1. MgCd2CuO4 (Cmmm): LDA maximum local spin moment 0.000 μ_B
2. Gd2O3, (11-20) film, about 7 Å thick, with Sc for the outermost Gd: HISS maximum local spin moment 6.890 μ_B
3. Ba₂TiFeO₆ (Fm3̄m): PBEsol (remark: doubtful: the cells may be in different spin or electronic states, so their differences needn't come from the stated change) maximum local spin moment 1.622 μ_B
4. cotunnite-type manganese(II) fluoride (Pnma), (010)-oriented surface, t_film = 10.5 Å: LDA (remark: not the ground state) maximum local spin moment 4.461 μ_B
5. RbCaVCl₆ (P312): PBEsol maximum local spin moment 1.845 μ_B
6. Mg2Pt9Ni (P4/mmm), Zn substituting for Mg, 1 in 8: PBEsol (remark: doubtful: two programs disagree under PBEsol) maximum local spin moment 0.315 μ_B
7. Ag₂CrGaF₈ (Cmmm): vdW-DF-cx maximum local spin moment 2.742 μ_B
8. Fe₃Co₇Pd₂ (Pmmm): HSE06 maximum local spin moment 3.307 μ_B
9. chromium antimony trisulfide (CrSbS₃) (Pnma): r²SCAN maximum local spin moment 2.895 μ_B [lab value: ordered moment 2.37 μB (for Cr, neutron powder diffraction)]
10. La₃MnInS₇ (P6₃): LDA (remark: not the ground state) maximum local spin moment 4.557 μ_B
11. Cr2O3, (010) film, about 8 Å thick: MS-B86bl (remark: not the ground state) maximum local spin moment 2.908 μ_B
12. Rb₂MnI₆ (Fm3̄m): HISS maximum local spin moment 4.282 μ_B
13. RhPd3 (I4/mmm), (100) surface, 3.9 Å film: LDA maximum local spin moment 0.001 μ_B
14. MnRhCl₆ (C2): MS-PBEl maximum local spin moment 3.795 μ_B
15. WMo₂Cr (F4̄3m): mBJ (remark: doubtful) maximum local spin moment 0.028 μ_B
16. two-layer pseudowollastonite (calcium metasilicate), point defect Ta_Ca (site 2 of 2), sublattice concentration 1/6: HSE06 (remark: doubtful: two programs disagree under PBEsol) maximum local spin moment 1.496 μ_B